Computed values

| Crystal | Space group | System | Functional | Remark | Result | expt. |
|---|---|---|---|---|---|---|
| Zn₂CdS₃ | Cc | pressure: 4 GPa | DD-r2SCANH | - | calculated minimum direct band gap 3.549 eV | - |
| Zr2CN | P3m1 | - | r2SCAN meta-GGA | - | e-ph resistivity at 300 K (I ∥ ab) 17.22 μΩ·cm; c-axis ρe-ph at 300 K 25.49 μΩ·cm; electron-phonon coupling constant λ 0.568; average distance an electron travels between collisions at 300 K 7.231 nm | - |
| HfSe2 | R-3m | - | r2SCAN+D3(BJ) | - | unit-cell parameter a 3.746 angstrom; lattice parameter c 19.02 angstrom; mass density 7.248 g cm⁻³; average nearest-neighbor distance 2.663 angstrom; smallest first-neighbour distance of hafnium 2.663 angstrom; longest Hf bond length in the first coordination shell 2.663 angstrom | HfSe2 (P-3m1): density = 7.46 g/cm³ |
| KH2N | Cm | - | PET-OMat-S (machine-learned potential) | - | V/N 14.4 Å³ per atom | KH2N (P21/m): volume = 13.86 Å³/atom (diffraction) |
| L12 Pt₃Ti | - | - | DFT-LDA | - | density of states within about 0.4 eV of the Fermi energy 0.776 states/eV per atom | - |
| AlMo₂Ti₃ | P4/mmm | - | PET-OMat-S (machine-learned potential) | without LO-TO splitting | highest-frequency Γ mode without LO–TO splitting 303 cm^-1 | - |
| TiWCu | I4mm | - | DFT (PBEsol) | - | V/N 14.3 Å³ per atom | - |
| Ca₂Pb₂IBr₇ | Cm | - | HSE06+D3(BJ) | - | CBM effective mass 0.60 m_0 | - |